DFT results

1. tetragonal AlCuBr4 (space group I-4, tetragonal): SCAN0 calculated direct gap Eg,dir 5.152 eV [measured: AlCuBr4 (P-42c): optical gap = 4.39 eV (powder, diffuse reflectance onset)]
2. orthorhombic ZrLi2GeN2O2 (space group Pmm2, orthorhombic): sX-LDA calculated energy band gap 1.61 eV
3. monoclinic Ta2LuYO8 (space group C2, monoclinic): HSE06 D_calc 8.654 g/cc, nearest-neighbor distance averaged over all atoms 1.955 angstrom, unit-cell parameter a 6.939 angstrom, b-axis length 10.91 angstrom, length of lattice vector c 5.035 angstrom, interaxial angle β in the conventional cell 130.6 °
4. KAg2RhF6 (space group R-3): HSE06 calculated energy band gap 3.79 eV
5. tetragonal RuMoNb2 (space group P4/mmm, tetragonal): HSE06 calculated energy band gap 0.00 eV
6. monoclinic LiSe8 (space group C2, monoclinic): r2SCAN atomic volume 28.4 Å³/atom
7. cubic In2Ni (space group Fm-3m, cubic): PBEsol minimum optical phonon frequency ω_min at the Γ point (imaginary modes negative) 141.1 cm-1
8. cubic WCaRaBaO6 (space group F-43m, cubic): r2SCAN low-frequency dielectric constant 28.1
9. rhombohedral Pb2Te3 (space group R-3m, rhombohedral): rVV10 atomic volume 35.3 Å³/atom
10. tetragonal Pd5TiSi4 (space group P4/mmm, tetragonal): HSEsol atomic volume 13.9 Å³/atom
11. tetragonal Ag2KPSe4 (space group I-42m, tetragonal): HSE06 calculated direct gap Eg,dir 2.060 eV, hole effective mass mh* harmonically averaged over directions 0.521 m0
12. tetragonal Al5Ni4Ru (space group P4/mmm, tetragonal): HSE06 (remark: doubtful: it includes the strain energy of another functional's geometry) E_f -0.76 eV per atom